With PBE+D3(BJ), we obtain for InGaS2 (indium gallium sulfide) (No. 160) a cell volume per atom of 24 Å³/atom.
Measurements on GeO2 (P3221) find a volume of 13.53 Å³/atom (diffraction). Calculations on hexagonal germanium dioxide with LDA yield a cell volume per atom of 13 Å³/atom.